Cu3(TeO3)2Br2 (C2/m): calculated and measured properties

Volume
- calculated, r2SCAN+U+rVV10: 17.32 Å³/atom
- calculated, r2SCAN+rVV10: 17.28 Å³/atom
- measured: 17.61 Å³/atom (diffraction)